Compound; Symmetry; expt.; Theory; Remark; Result
zircon LuVO4; -; highest zone-centre phonon 899 cm⁻¹ (Raman); r2SCANh; without LO-TO splitting; highest Γ-point phonon frequency 942 cm-1
FeAl2O4; No. 227; -; B3LYP; -; calculated direct gap Eg^dir 3.54 eV
Pb4V2O4(Se2O5)(SeO3)4; Fdd2; -; rev-vdW-DF2; -; formation energy from the elements -1.3 eV/atom
BaCuSeF; P4/nmm; band gap 3.0 eV (P4/nmm, 298 K, bulk, undoped); revPBE+D3; -; calculated direct gap Eg^dir 1.48 eV